Simulation summary

PdV2AsS4 (space group P-3m1); r²SCAN; enthalpy of formation: -0.8 eV/atom
ordered In0.4Al0.6P (space group I-4m2); DFT-LDA; volume: 22 Å^3/atom
CoNi2RhAl4 (space group Pmmm); GGA-PBEsol; volume: 12 Å^3/atom
ZnCu2GeS3Te (space group Cm); r²SCAN; calculated electronic band gap: 0.4 eV
CuRuNbMo (space group P2/m); r²SCAN; volume: 15 Å^3/atom
HfZnGa2 (space group P4/mmm); r²SCAN; volume: 16 Å^3/atom
Lu2La4O9 (space group P-3m1); r²SCAN+D3(BJ)-ATM; volume: 15 Å^3/atom
GaCuBa (space group P-6m2), same cell size and shape as BaPdGa; GGA-PBEsol; electrical resistivity at 300 K: 60 micro-ohm cm
Al2ZnW (space group I-4m2), ε_biax = -2% in the (001) plane; GGA-PBEsol; lowest zone-center optical phonon frequency (negative if imaginary): 133.2 cm-1
Ag5Sn (space group P-62m), -1% biaxial strain in the (0001) plane; PET-OMat-S (machine-learned potential); volume: 19 Å^3/atom
ZnBaAsF (space group P4/nmm); r²SCAN (remark: without LO-TO splitting); highest Γ-point phonon frequency: 276 cm-1
Ga2AgV (space group P4/mmm); PET-OMAD-S (machine-learned potential); stiffness matrix element C44: 6.49 GPa; Poisson's ratio (Hill): 0.421; polycrystalline P-wave velocity: 4.095 km s⁻¹; polycrystalline shear wave velocity: 1.511 km s⁻¹; θD^el: 208.1 K
Au4Se4IBr3 (space group P1); GGA-PBEsol; lowest zone-center optical phonon frequency (negative if imaginary): 20.74 cm-1
AgZnSb (space group P4/nmm); r²SCAN-L; calculated electronic band gap: 0.0 eV
Mg3TeS2 (space group Cmc21); PET-OMat-S (machine-learned potential); direction-averaged lattice contribution to the thermal conductivity at 300 K: 7.219 W/m·K; isotropic average of the lattice thermal conductivity tensor at 300 K in the absence of isotopic disorder: 7.457 W/m·K
GaAg2BO4 (space group I-4), +1.5% (001) biaxial strain, out-of-plane dimension fixed; GGA-PBEsol; calculated electronic band gap: 0.3 eV
SnSrLa2O6 (space group R-3); PBEsol+D3(BJ); enthalpy of formation: -3.0 eV/atom
Sr3CdIn2 (space group P4/mmm); SG4; volume: 32 Å^3/atom
ZnMg3Ba4Ge4 (space group I-42m); SevenNet-l3i5 (machine-learned potential); K0: 25 GPa
hcp indium metal; HSE; volume: 27 Å^3/atom [experiment: In (I4/mmm): volume = 25.49 Å³/atom (diffraction)]
delafossite silver aluminium oxide (space group R-3m); SG4; calculated lowest direct band-gap energy E_dir: 2.841 eV
Pt2Ta (space group I4/mmm); MS-PBEl; calculated electronic band gap: 0.0 eV
HfNiSi2 (space group P4/nmm); PET-OMat-S (machine-learned potential); enthalpy of formation: -0.6 eV/atom
HgPt3Al8 (space group Pm-3m); GGA-PBEsol; lowest zone-center optical phonon frequency (negative if imaginary): 89.70 cm-1
NaCl-type lanthanum monoselenide; HSEsol; calculated electronic band gap: 0.0 eV [experiment: band gap = 0 eV (NaCl type, a metal, no gap)]
BiIrZr (space group F-43m); rSCAN; calculated electronic band gap: 0.7 eV
Zn4As2IBr (space group I-4), ε_biax = +0.8% in the (100) plane; MACE-MPA-0 (machine-learned potential); volume: 28 Å^3/atom
L12 CuPd3; optPBE-vdW; DOS within ~0.4 eV of EF: 1.027 states/eV per atom
HfZrCu (space group P4/nmm); HSE (remark: doubtful: it includes the strain energy of another functional's geometry); enthalpy of formation: -0.1 eV/atom
Al2NP (space group Pmn2_1); MS-B86bl; calculated electronic band gap: 0.5 eV
NbPt3 (space group P63/mmc); MACE-MPA-0 (machine-learned potential); lowest zone-center optical phonon frequency (negative if imaginary): 68.99 cm-1
Ga4P2AsSb (space group P3m1); HSE; calculated lowest direct band-gap energy E_dir: 0.293 eV